Computed values

## PdCuPb (space group Cmcm)
DFT (r2SCAN) results
heat of formation: -0.1 eV per atom

## NpOs2Al (space group Fm-3m, #225)
DFT (r2SCAN) results
heat of formation: -0.2 eV per atom

## NaAu2 (space group P6_3/mmc, #194)
DFT (r2SCAN) results
heat of formation: -0.4 eV per atom

## PrCo4B (space group P6/mmm, #191)
DFT (PBE) results
heat of formation: -0.2 eV per atom

## Cs2NiO2(O2) (space group C2/m, #12)
r2SCAN+U results
heat of formation: -1.1 eV per atom

## PbI2 (space group Fd-3m)
r2SCAN+rVV10 results
heat of formation: -0.7 eV per atom
experimental value: PbI2 (trigonal, P-3m1): formation enthalpy = -175.5 kJ/mol (298 K)

## NaMg6Zn6 (space group P6/mmm, #191)
DFT (r2SCAN) results
heat of formation: -0.1 eV per atom

## LiYCu2P2 (space group P-3m1, #164)
DFT (r2SCAN) results
heat of formation: -0.9 eV per atom

## CaFe2TeF4 (space group R-3m, #166)
r2SCAN+U results
heat of formation: -2.4 eV per atom

## As2TeSeS (space group P1)
r2SCAN+D4 results
heat of formation: -0.1 eV per atom

## potassium hexafluoronickelate(IV) (K2NiF6) (space group Fm-3m, #225)
DFT (PBE) results
heat of formation: -2.2 eV per atom
experimental value: formation enthalpy = -1963 kJ/mol, or -2.261 eV per atom (at 298 K, by solution calorimetry)

## potassium fluoride (KF) (space group F-43m, #216)
r2SCANh results
heat of formation: -2.8 eV per atom
experimental value: KF (Fm-3m): formation enthalpy = -567.3 kJ/mol, or -2.94 eV/atom (298 K)